Simulation summary

With DFT-PBEsol, we obtain for CdCu4Pb2Te8Zn (Amm2, No. 38) a density of states within about 0.4 eV of the Fermi level of 0.384 states/eV per atom and an energy of mixing from Cu2CdPbTe4 and Cu2ZnPbTe4 in the I-42m structure of 0.990 meV/atom.
Calculations on Co3Ni3W2 (R32, No. 155) with DFT-PBEsol yield a bulk modulus of 284 GPa.
With DFT-r2SCAN, we obtain for F substituting for C in Sc4C3 (I-43d) (1 in 12) (remark: doubtful: the moment doesn't fit the electron count, so bands are partly filled on this k-mesh) a net spin moment of the cell of 2.436 μB and a largest spin moment on one atom of 0.181 μB.
With r²SCAN+rVV10, we obtain for vanadium on the Ge site in thortveitite-type scandium pyrogermanate (C2/m, No. 12) (1 in every 6 substituted) (remark: doubtful: it includes the strain energy of another functional's geometry) a substitution energy of -2.06 eV.
With DFT-HSE06, we obtain for GeScGaTe4 (I-4) a formation energy of -0.48 eV/atom.
With DFT-r2SCAN, we obtain for Sr substituting for Y (18-fold site) in Y2Pd5Cu5 (Pmmm) (1 in 4) a substitution energy of 0.90 eV.
With LAK, we obtain for Zr3Hf3Ge2P (P-62m) a density of states within about 0.4 eV of the Fermi level of 0.319 states/eV per atom.
Calculations on Si on the Sb site in Ni9SbTi2 (P4/mmm, No. 123) (1 in every 4 substituted) with r²SCAN+SOC (remark: doubtful: it includes the strain energy of another functional's geometry) yield a substitution energy of -1.27 eV.
Calculations on a neutral Se interstitial in Ge6SSeTe4 (Pm, No. 6) (calculated in a cell of 24 atoms) with DFT-r2SCAN yield a largest shift of a host atom of 1.318 Å.
Calculations on La2Pd6In (P-3m1) with PET-MAD-S 1.6 (machine-learned potential) yield a shear modulus (Hill average) of 26.41 GPa, a Young's modulus (Hill average) of 72.74 GPa, an elastic constant C11 of 151.0 GPa, an elastic constant C12 of 70.14 GPa, an elastic constant C13 of 81.48 GPa and an elastic constant C33 of 121.8 GPa.
Calculations on Fe8GeSi3Zr2 (Amm2, No. 38) with DFT-PBEsol yield a density of states within about 0.4 eV of the Fermi level of 0.931 states/eV per atom, a spin polarisation near the Fermi level of -1.83 %, a shear modulus (Hill average) of 100.4 GPa, a Young's modulus (Hill average) of 260.2 GPa, a highest zone-centre vibration of the computed cell of 449.8 cm⁻¹ and a largest spin moment on one atom of 1.000 μB.
With mBEEF, we obtain for Ca2AlF8 (C2/m) (remark: doubtful: it includes the strain energy of another functional's geometry) a formation energy of -3.63 eV/atom.
With DFT-PBEsol, we obtain for Co9MoTa2(0001) surface (P-3m1, No. 164) (18.6-Å-thick slab) a calculated band gap of 0.00 eV.
With PET-OMat-S (machine-learned potential), we obtain for Al2CoIr2NiZr2 (P-4m2, No. 115) a volume of 15.3 Å³/atom.
With DFT-HSE06, we obtain for a neutral Zr interstitial in Al4C6HfZr2 (R-3m, No. 166) (52-atom host supercell, chemical potentials taken from the elemental phases) (remark: doubtful: it includes the strain energy of another functional's geometry) a formation energy of 0.83 eV.
Calculations on Al2C(10-10) surface (P63/mmc, No. 194) (13.5-Å-thick slab) with DFT-r2SCAN yield a density of states within about 0.2 eV of the Fermi level of 0.047 states/eV per atom.
With SevenNet-l3i5+D3(BJ) (machine-learned potential), we obtain for BiCa2O6Sc (P21/c, No. 14) a bulk modulus of 139 GPa.
Calculations on Cs2Pb2Se4Sr(100) surface (C2/m, No. 12) (8.3-Å-thick slab) with HSE03 yield an electron affinity of 2.66 eV.
Calculations on PS4Sc4(110) surface (I4/m, No. 87) (17.3-Å-thick slab) with HSEsol yield a density of states within about 0.2 eV of the Fermi level of 0.251 states/eV per atom.
Calculations on Cd4HgSeTe4 (I-4, No. 82) with PET-OMat-S+D3(BJ) (machine-learned potential) yield a formation energy of -0.33 eV/atom.
Calculations on MnTi2V2 (I4/mmm, No. 139) with optB86b-vdW yield a density of states within about 0.2 eV of the Fermi level of 1.203 states/eV per atom.
Calculations on Ca5Mg4Y (P4/mmm, No. 123) with PET-OMat-S (machine-learned potential) yield a volume of 32.4 Å³/atom.
With DFT-r2SCAN, we obtain for S on the N site in GaHf3N2 (P63/mmc, No. 194) (1 in every 16 substituted) a lattice constant a of 3.202 Å, a lattice constant c of 19.37 Å, a mean distance from the doped site to its 6 nearest neighbours of 2.434 Å and a change in volume per atom of 1.773 %.
With SevenNet-0 (machine-learned potential), we obtain for AlBi2O6Sc (R3, No. 146) a transverse speed of sound in a polycrystal of 2.562 km/s and an elastic Debye temperature of 365.0 K.
Calculations on a (001) film of Sc3Ir2Ga4 (about 14 Å thick (on the ordered crystal's own axes), with Al for the outermost Ga) with DFT-r2SCAN yield a density of states within about 0.2 eV of the Fermi level of 0.509 states/eV per atom.
With DFT-r2SCAN, we obtain for the (110) surface of In2SnS (I-42d) (6.6 Å film) a mean distance to the nearest neighbour of 2.660 Å, a distance between the film's outermost nuclei of 6.056 Å and a shortest distance between two atoms of 2.566 Å.
Calculations on PtSe6Sn2 (P-31m, No. 162) with DFT-r2SCAN (remark: doubtful: it includes the strain energy of another functional's geometry) yield a formation energy of -0.47 eV/atom.
With SevenNet-0 (machine-learned potential), we obtain for the (100) surface of HfSbTe (Immm) (3.8 Å film) a surface energy of 0.75 J/m2.
With r²SCAN+SOC, we obtain for a neutral Rh interstitial in Y3IrRhPtZn3 (P3) (27-atom cell, from the pure elements) (remark: doubtful: it includes the strain energy of another functional's geometry) a formation energy of 1.32 eV.
Calculations on Fe4Mn3(100) surface (C2/m, No. 12) (8.0-Å-thick slab) with HISS yield a net magnetic moment of 3.26 μB/atom.
Calculations on La2CoPtO6 (P21/c) with DFT-r2SCAN yield a largest spin moment on one atom of 2.550 μB. As measured, it has an ordered moment of 2.8 μB (monoclinic double perovskite, for Co, 12 K, neutron powder diffraction).
Calculations on Sr3Ca5Ni2S12 (R32) with PET-OMat-S (machine-learned potential) yield a shear modulus (Hill average) of 24.49 GPa, a Young's modulus (Hill average) of 62.51 GPa, a highest zone-centre vibration of the computed cell of 303.1 cm⁻¹, an energy of mixing from Ca4NiS6 and Sr4NiS6 in the R-3c structure of -1.024 meV/atom, a Poisson's ratio (Hill average) of 0.276 and a longitudinal speed of sound in a polycrystal of 4.907 km/s.